Calculated properties

MACE-MPA-0 (machine-learned potential) run on SrAuSb [P-6m2, hexagonal], +0.8% uniaxial deformation along [11-20] finished: volume per atom = 28.8 Å3/atom; vs observed: unstrained SrAuSb (P63/mmc): volume = 27.40 Å³/atom (diffraction)
r2SCAN meta-GGA run on Ca2IrRhN2 [Pmmm, orthorhombic] finished: lattice parameter a = 3.721 angstrom, lattice parameter b = 3.747 angstrom, c lattice constant = 6.978 angstrom, ρ = 6.883 g/cm³, mean nearest-neighbour distance = 2.094 angstrom, mean bond length at the Ir site for 2-fold coordination = 1.861 angstrom